Simulation summary

[TPSS] Bi1 Mg1 Rb1 (P4/nmm), -0.75% biaxial strain parallel to (110): volume = 36.6 Å³/atom
[vdW-DF2] Al1 Au2 Hf1 (P6_3/mmc): energy of formation = -0.39 eV/atom
[r2SCAN] C4 Ta1 V3 (Pm-3m) (remark: without LO-TO splitting): top optical phonon = 746 cm-1
[r2SCAN+rVV10] Mg3 Ni1 O4 (Pm-3m), -3% [110] uniaxial strain: largest spin moment on one atom = 1.562 μB, energy relative to the unstrained cell = 8.803 meV/atom, uniaxial stress, positive in tension = -10.50 GPa
[r2SCAN+rVV10] Hf1 Se2 Te2 Zr1 (P-3m1) (remark: without LO-TO splitting): top optical phonon = 232 cm-1
[r2SCAN] As3 Ba4 Bi1 O10 (P1): bulk modulus = 46 GPa
[HSE06] Mo3 Ti1 (Immm): volume = 15.4 Å³/atom
[r2SCAN] Ba1 H4 N4 Sr3 (Imm2): theoretical band gap = 1.62 eV
[PET-MAD-S 1.6 (machine-learned potential)] Al1 Zr5 (Cmmm): elastic Debye temperature = 252.2 K
[PBEsol] As1 Nb1 (I4_1md), -2.4% biaxial strain parallel to (100): volume = 16.7 Å³/atom; vs measured: unstrained As1 Nb1 (I41md): volume 17.39 Å³/atom (diffraction)
[r2SCAN] Li1 Na1 Se3 Zr1 (C2/m): mean electronic relative permittivity = 6.995, long-wavelength refractive index (mean over directions) = 2.645
[vdW-DF2] As1 In4 P2 Sb1 (P3m1) (remark: without LO-TO splitting): top optical phonon = 270 cm-1
[rev-vdW-DF2] Ag6 In1 Sn1 (Fm-3m): density of states within about 0.2 eV of the Fermi level = 0.301 states/eV per atom
[MACE-MPA-0 (machine-learned potential)] La1 P1 Ru1 (P4/nmm) (remark: doubtful: it relaxed to a cell whose proportions differ from the given one's by over 8%): lowest optical phonon at the zone centre (negative if imaginary) = 65.46 cm⁻¹
[optB88-vdW] Ag5 Sn1 (R32) (remark: doubtful: it includes the strain energy of another functional's geometry): energy of formation = 0.00 eV/atom
[PBEsol] Ga2 In1 Sb3 (P6_3mc): bulk modulus = 47 GPa